First-principles data

Task: estimate the DFT-PBE result for orthorhombic Rb2S3 [Cmc2_1, No. 36] (ε_biax = -0.5% in the (100) plane).
Answer: electron band mass 0.65 m₀

Task: estimate the SevenNet-0 (machine-learned potential) result for tetragonal Ba3O7Ru2 [I4/mmm, No. 139] (remark: without LO-TO splitting).
Answer: highest optical phonon frequency at Γ 506 1/cm

Q: What does PBE+D3(BJ) give for W3MoS8 [P-6m2]?
A: The total (electronic + ionic) dielectric constant is 12.0.

Q: What does DFT-PBEsol give for ZrGeO4 [P21/m] (at 6 GPa) (remark: doubtful: it relaxed to a cell whose proportions differ from the given one's by over 8%)?
A: The cell volume per atom is 10.7 A^3/atom.
As measured, ZrGeO4 (I41/a) at ambient pressure has a volume of 10.41 Å³/atom (diffraction).

Q: What does DFT-r2SCAN give for ScYO3 [P3m1]?
A: The computed VBM–CBM gap is 4.17 eV.
Experiment gives ScYO3 (phase not stated) a band gap of 5.8 eV (film, co-sputtered on Ge).

Q: What does SCAN give for trigonal CGe2Si3 [P3m1, No. 156] (ε_biax = +2.25% in the (0001) plane)?
A: The elastic strain energy is 11.62 meV per atom and the avg. in-plane stress (+ = tension) is 4.724 GPa.

Task: estimate the DFT (LDA) result for trigonal GaN3Sc2 [P-3m1, No. 164] (at the lattice parameters of Sc2AlN3).
Answer: computed VBM–CBM gap 0.66 eV

Task: estimate the DFT-PBEsol result for trigonal Fe2Ni [P-3m1, No. 164].
Answer: magnetization M 1.91 Bohr magnetons per atom

Q: What does DFT (LDA) give for orthorhombic ReTa [Cmmm, No. 65] (ε = +1% along [010], all other strain components zero)?
A: The min. optical phonon freq. at Γ (imag. as negative) is 140.5 1/cm.

Q: What does DFT (LDA) give for rhombohedral CuGaS2 [R-3m, No. 166]?
A: The min. optical phonon freq. at Γ (imag. as negative) is 122.8 1/cm.

Task: estimate the r2SCAN+rVV10 result for CrPI [P-6m2].
Answer: electronic density of states near the Fermi level (within about 0.2 eV) 0.606 states/eV per atom, spin polarization near E_F 99.98 % and maximum spin magnetic moment on a single atom 3.814 μB

Task: estimate the DFT-PBE result for a two-dimensional crystal of CrTe2 (+4% in-plane uniaxial strain perpendicular to the shortest lattice vector).
Answer: vacuum work function 5.10 eV

Task: estimate the DFT-PBEsol result for tetragonal IrNa8O8Pt [P4/m, No. 83] (ε = +3.6% along [110], all other strain components zero) (remark: doubtful: a missing or small moment may come from starting with too little spin, or none).
Answer: computed VBM–CBM gap 0.00 eV

Q: What does DFT-r2SCAN give for Pt4SiGe3 [Pm] (+1% biaxial strain in the (100) plane)?
A: The electronic density of states near the Fermi level (within about 0.2 eV) is 0.237 states/eV per atom.

Task: estimate the r2SCAN+rVV10 result for GeSi3 [R3m] (+3% biaxial strain in the (0001) plane, other dimensions held).
Answer: elastic strain energy 25.87 meV per atom and avg. in-plane stress (+ = tension) 6.291 GPa

Q: What does PET-MAD-S 1.6+D3(BJ) (machine-learned potential) give for Sn3Si3N8 [P-6]?
A: The cell volume per atom is 13.0 A^3/atom.

Q: What does DFT-PBEsol give for rhombohedral In2PSb [R3m, No. 160]?
A: The cell volume per atom is 29.6 A^3/atom.

Q: What does GW (G₀W₀@PBEsol) give for hexagonal MgO2Zn [P-6m2, No. 187] (+1.6% uniaxial strain parallel to [0001])?
A: The computed VBM–CBM gap is 3.06 eV.
In the lab, Mg0.5Zn0.5O (alloy) shows a band gap of 4.5 eV (film, metastable solid solution).

Task: estimate the PBE+D3 result for beta-Si3N4 [P63/m] (-1.6% biaxial strain in the (0001) plane).
Answer: elastic strain energy 9.290 meV per atom and avg. in-plane stress (+ = tension) -8.968 GPa

Q: What does DFT-PBEsol give for monoclinic Cd2LaNaP4Zn2 [Pm, No. 6] (+2% uniaxial strain parallel to [010])?
A: The cell volume per atom is 21.0 A^3/atom.

Q: What does DFT-PBE give for rhombohedral Co3NiSi4 [R3, No. 146]?
A: The unit-cell edge length a is 6.277 Å, the unit cell dimension c is 7.728 Å, the volumetric mass density is 6.572 g/cm3 and the avg. NN distance r_NN is 2.325 Å.

Q: What does DFT (LDA) give for monoclinic CoIrMn3Mo3 [Pm, No. 6] (at the lattice parameters of Mo3Mn3IrPt)?
A: The avg. NN distance r_NN is 2.450 Å and the mean distance between the cobalt site and the 12 closest atoms is 2.620 Å.

Q: What does DFT-PBE give for monoclinic As2GaIn [Cm, No. 8]?
A: The enthalpy of formation is -0.28 eV atom⁻¹.

Task: estimate the PET-OMAD-S (machine-learned potential) result for In2Ga2Al3Sb7 [I-4m2].
Answer: cell volume per atom 30.4 A^3/atom